r2SCAN meta-GGA predicts that CuGaMoO$_{5}$ [P4/nmm] has a formation energy of -1.64 eV/atom.
r2SCAN meta-GGA predicts that Fe$_{4}$N (tetrairon nitride) [P$\bar{4}$m2] has a B$_{0}$ of 156 GPa. Experiment gives Fe4N (cubic, Pm-3m) a bulk modulus of 144.4 GPa (powder, 300 K, synchrotron XRD in diamond anvil cell).
r2SCAN meta-GGA predicts that LaMnN$_{2}$ [Pmmn] (species: B) has a reaction energy with solid B, positive when exothermic of 1.78 eV per B atom and a relative mass increase Δm/m$_{0}$ for the first B uptake step of 3.2 %.
DFT (PBEsol) predicts that C$_{2}$FeRuY$_{2}$ [P4$_{2}$/mcm] has a formation energy of -0.24 eV/atom.
r2SCAN+U gives MnSiO3 [P21/c] (remark: not an altermagnet) a current spin polarization along the optimal direction of 0.00 %, a maximal altermagnetic spin-splitting energy of 0.00 eV and a mean altermagnetic spin-splitting energy ⟨ΔE⟩ of 0.000 eV.
r2SCAN+U predicts that CoLi$_{2}$O$_{2}$ [P4$_{2}$/nmc] has a volume per atom of 9.7 Å3/atom.
r2SCAN meta-GGA predicts that LiTiPtAl [F-43m] has a volume per atom of 14.2 Å3/atom.
r2SCAN+rVV10 gives HO$_{2}$S$_{2}$Sc$_{3}$ [P3m1] a theoretical density of 3.69 g/cc, a decomposition energy ΔE$_{d}$ (compound minus competing phases) of 13 meV atom⁻¹ and an E$_{coh}$ of 6.07 eV/atom.
r2SCAN+rVV10 predicts that the (111) surface of Cu7Ge8Sb5S24 [P1] (remark: may be polar) has a γ$_{surf}$ of 0.45 J m⁻².
r2SCAN meta-GGA gives BaWF8 [P21/c] a formation energy of -3.31 eV/atom.
r2SCAN meta-GGA gives Cu$_{3}$O$_{6}$Y [I4$_{1}$/a] a formation energy of -1.42 eV/atom.
r2SCAN meta-GGA predicts that Ge$_{3}$Zr$_{5}$ [I4/mcm] has a shear modulus G of 76 GPa and an E of 190 GPa.
r2SCAN+U gives MnNbO$_{4}$ [Cc] a formation energy of -2.56 eV/atom.
r2SCAN+rVV10 gives La$_{2}$NbO$_{4}$ [Ama2] a theoretical E$_{g}$ (direct) of 0.83 eV.
r2SCAN meta-GGA predicts that Ni$_{2}$Pd$_{11}$Sb$_{2}$ [C2/m] (remark: the magnetic order is undecided) has a largest local moment of 1.10 Bohr magnetons, a spontaneous magnetization of 0.14 T and an abs(P(E$_{F}$)) of 36 %.
r2SCAN meta-GGA predicts that Al$_{6}$Ba$_{3}$La$_{10}$Mo$_{4}$O$_{35}$Sr$_{2}$ [Immm] has a shear modulus G of 88 GPa and an E of 225 GPa.
HSE06 hybrid DFT predicts that Fe3AlO6 [R3] has a formation energy of -2.08 eV/atom.
r2SCAN+U predicts that Co$_{3}$CuO$_{4}$ [R$\bar{3}$m] has a largest local moment of 2.37 Bohr magnetons, a spontaneous magnetization of 0.00 T and an E(lowest non-FM order) − E(FM) of -83 meV per magnetic atom.
r2SCAN meta-GGA predicts that MgGeO3 [P63/mmc] has a formation energy of -2.17 eV/atom. When MgGeO3 (phase not stated) is measured, the formation enthalpy is -1208.3 kJ/mol, or -2.5046 eV/atom (298 K).
r2SCAN meta-GGA gives a (110) slab of AlBaO$_{6}$SrTa [F$\bar{4}$3m] (remark: may be polar) a γ$_{surf}$ of 3.61 J m⁻².
r2SCAN+U+rVV10 predicts that N$_{2}$O$_{7}$V [P$\bar{1}$] has a theoretical density of 2.15 g/cc and a decomposition energy ΔE$_{d}$ (compound minus competing phases) of 33 meV atom⁻¹.
r2SCAN+U predicts that O$_{6}$Tc$_{2}$W [P4$_{2}$/mnm] (NM calculation) has a volume per atom of 10.7 Å3/atom.
HSE06+D3 predicts that CdTe [Pa-3] has a theoretical E$_{g}$ (direct) of 0.92 eV, a theoretical fundamental gap including spin–orbit effects of 0.65 eV, a theoretical density of 6.62 g/cc and a decomposition energy ΔE$_{d}$ (compound minus competing phases) of 41 meV atom⁻¹. When CdTe (F-43m) is measured, the band gap is 1.45 eV (bulk). When CdTe (zinc blende, F-43m) is measured, the band gap is 1.5 eV. When CdTe (zincblende, F-43m) is measured, the density is 5.87 g/cm³.
r2SCAN meta-GGA gives Ag$_{2}$O$_{4}$Zn$_{3}$ [R$\bar{3}$m] a formation energy of -0.96 eV/atom.
r2SCAN meta-GGA predicts that AlPO$_{4}$ (aluminum orthophosphate) [I4/m] has a magnetization M of 0.00 μ_B/atom.
r2SCAN+U+rVV10 gives C$_{3}$CrO$_{6}$ [P$\bar{1}$] a volume per atom of 10.4 Å3/atom.
r2SCAN meta-GGA predicts that La$_{2}$Mg$_{3}$N$_{4}$ [P2$_{1}$/m] has a theoretical density of 4.90 g/cc, a decomposition energy ΔE$_{d}$ (compound minus competing phases) of 87 meV atom⁻¹ and an E$_{coh}$ of 4.68 eV/atom.
r2SCAN meta-GGA gives Y4CoSi2 [Pm] a largest local moment of 1.61 Bohr magnetons, a spontaneous magnetization of 0.09 T and an abs(P(E$_{F}$)) of 45 %.
r2SCAN meta-GGA gives Ge$_{2}$Sn [P6$_{3}$/mmc] a theoretical density of 6.50 g/cc, a decomposition energy ΔE$_{d}$ (compound minus competing phases) of 296 meV atom⁻¹, an E$_{coh}$ of 3.38 eV/atom and a D(E$_{F}$) of 0.51 per eV per atom.
r2SCAN+rVV10 gives Nb3As4 [R-3m] a volume per atom of 18.6 Å3/atom.
r2SCAN+U gives Mg$_{5}$NaNi$_{2}$O$_{8}$ [C2/m] (remark: the magnetic order is undecided) a magnetization M of 0.19 μ_B/atom.
r2SCAN+rVV10 predicts that GeInTe [R$\bar{3}$m] has a theoretical density of 5.60 g/cc, a decomposition energy ΔE$_{d}$ (compound minus competing phases) of 40 meV atom⁻¹, an E$_{coh}$ of 3.32 eV/atom and a D(E$_{F}$) of 0.02 per eV per atom.